| crystal | space group | system | method | remark | result | measured |
|---|---|---|---|---|---|---|
| ordered YCo2Al0.5Ga1.5 | Amm2, no. 38 | - | GGA-PBEsol | without LO-TO splitting | maximum zone-center phonon frequency (no LO-TO splitting) 378 cm^-1 | - |
| TlK2AsCl6 | R3, no. 146 | - | r2SCAN+D4 | - | static dielectric constant 29 | - |
| LaGd2Pb9 | P-3m1 | - | GGA-PBEsol | - | computed E_g 0.0 eV | - |
| NbP4 | C2/c, no. 15 | in the unit cell of MoP4 | r²SCAN | - | N(E) within ~0.2 eV of E_F 0.390 states/eV per atom | - |
| Mn3CrHf2 | R-3m, no. 166 | +1.5% uniaxial deformation along [1-100], cell otherwise fixed | r2SCAN+rVV10 | doubtful | magnetic moment per atom 0.6 Bohr magnetons per atom | - |
| OsCaBaO6 | P3, no. 143 | - | GGA-PBEsol | doubtful | m_h* (harmonic average over directions) 2.112 m0 | - |
| Sn2TiO6 | P-31m, no. 162 | - | r²SCAN | - | unit-cell edge length a 5.184 Å; unit cell dimension c 4.357 Å; theoretical density 6.244 g/cc; avg. NN distance r_NN 2.013 Å | - |
| Pt3HfS8 | P-3m1, no. 164 | - | MVS | - | electron effective mass m* 0.63 m0 | - |
| VAuO3 | R-3, no. 148 | - | BLYP | doubtful: the cell is unstable against strain in DFT | elastic stiffness coefficient c11 157.8 GPa; elastic stiffness coefficient c12 96.63 GPa; elastic stiffness coefficient c13 59.96 GPa; elastic stiffness coefficient c33 108.3 GPa; elastic stiffness coefficient c44 -11.49 GPa | - |
| WRuAl | I4mm | - | r²SCAN | - | basal-plane resistivity due to electron-phonon scattering at 300 K 14.41 micro-ohm cm; ρ_c (phonon-limited, 300 K) 16.68 micro-ohm cm; λ_e-ph 0.385; 300 K electron mean free path 10.74 nm | - |
| Sc5Y3Sr4O16 | Pm, no. 6 | - | HSE12s | - | V/N 13 Å3/atom | - |
| Ga4AlSb5 | Imm2 | +6.75% shear strain between [001] and [010] | GGA-PBEsol | without LO-TO splitting | maximum zone-center phonon frequency (no LO-TO splitting) 315 cm^-1 | - |
| K6O2S | P-31m, no. 162 | external pressure of 1.5 GPa | HSE | - | V/N 29 Å3/atom | - |
| TlLi2AsI6 | R-3, no. 148 | -1% strain applied along the [0001] axis | r²SCAN | - | unit-cell edge length a 7.378 Å; unit cell dimension c 24.05 Å; theoretical density 4.634 g/cc; avg. NN distance r_NN 2.957 Å; shortest As–neighbor distance in the first coordination shell 2.883 Å; largest As–ligand distance in the first coordination shell 2.883 Å | - |
| ordered Cs0.5Rb0.5HS | Pm, no. 6 | biaxial ε_∥ = -0.75%, (100) plane | r²SCAN | - | computed smallest direct gap 3.614 eV | - |
| TaLaGe | P4/nmm, no. 129 | in the unit cell of LaZrGe | optB86b-vdW | - | N(E) within ~0.2 eV of E_F 0.893 states/eV per atom | - |
| Rb2TlInO4 | P2/m | - | r²SCAN | - | Rb–neighbour distance averaged over the 6 closest atoms 2.846 Å | - |
| HfRb2Br4I2 | C2/m, no. 12 | - | GGA-PBEsol | - | theoretical density 4.682 g/cc; avg. NN distance r_NN 2.869 Å; unit-cell edge length a 13.52 Å; unit cell dimension b 7.594 Å; unit cell dimension c 7.711 Å; conventional unit-cell parameter β 124.2 ° | - |
| ScCuO2 | P-421m | - | r²SCAN | - | theoretical density 5.354 g/cc; avg. NN distance r_NN 2.046 Å; unit-cell edge length a 5.206 Å; unit cell dimension c 3.216 Å; average of the 5 shortest interatomic distances from the O site 2.125 Å | - |
| MgCd3Se2Te2 | Cmm2 | - | PET-OMat-S (machine-learned potential) | - | ΔH_f -0.7 eV per atom | - |
| NiKF2Cl2 | P4/mmm, no. 123 | - | GGA-PBEsol | - | elastic stiffness coefficient c33 83.72 GPa; elastic stiffness coefficient c44 23.12 GPa; Poisson's ratio (Hill) 0.268; polycrystalline longitudinal elastic wave velocity v_l 5.477 km s⁻¹; v_t (polycrystal) 3.084 km s⁻¹; Debye temperature derived from elastic moduli 388.9 K | - |
| ScNaS2O8 | P-3m1, no. 164 | - | r²SCAN | - | theoretical density 2.763 g/cc; avg. NN distance r_NN 1.612 Å; unit-cell edge length a 5.211 Å; unit cell dimension c 6.647 Å; average of the 12 shortest interatomic distances from the Na site 2.804 Å | - |
| PbSr3S4 | P4/mmm, no. 123 | - | GGA-PBEsol | - | ΔH_f -1.8 eV per atom | - |
| Ti2LaSi2N | I4/mmm, no. 139 | in the unit cell of LaRu2Si2N | HISS | - | N(E) within ~0.2 eV of E_F 0.465 states/eV per atom | - |
| L12 Pd3Ti | - | biaxial ε_∥ = +0.75%, (111) plane | HISS | - | V/N 15 Å3/atom | unstrained Pd3Ti (Pm-3m): volume = 13.94 Å³/atom (diffraction) |
| ordered MgSb1.5As0.5 | C2, no. 5 | - | r²SCAN | - | maximum phonon frequency at Γ (simulation cell) 264.4 cm^-1; energy relative to the composition-weighted average of MgAs2 and MgSb2 in their I4122 forms 6.131 meV per atom | - |
| Zn3Cd2MgO6 | P3m1, no. 156 | - | GGA-PBEsol | - | V/N 13 Å3/atom | - |
| TaNb5N10 | Cm | - | GGA-PBEsol | doubtful | static dielectric constant 59 | - |
| ordered Zn2PtIn0.5Al0.5 | P-6m2, no. 187 | - | GGA-PBEsol | - | softest optical mode frequency at q = 0 (negative if unstable) 18.33 cm^-1 | - |
| Ni4PtMn | Cmmm, no. 65 | +1.5% strain applied along the [100] axis | HSE12s | - | N(E) within ~0.2 eV of E_F 0.237 states/eV per atom; spin polarization near the Fermi level -27.34 %; maximum atom-resolved spin moment 4.468 Bohr magnetons; energy relative to the unstrained structure 0.992 meV per atom; uniaxial normal stress (compression negative) 1.641 GPa | - |
| CuNiSrSi | P-6m2, no. 187 | - | r²SCAN | - | basal-plane resistivity due to electron-phonon scattering at 300 K 9.038 micro-ohm cm; ρ_c (phonon-limited, 300 K) 167.5 micro-ohm cm; λ_e-ph 0.298; 300 K electron mean free path 9.950 nm | - |
| lead diselenide (PbSe2) | I4/mcm, no. 140 | - | GGA-PBEsol | - | softest optical mode frequency at q = 0 (negative if unstable) -47.66 cm^-1 | - |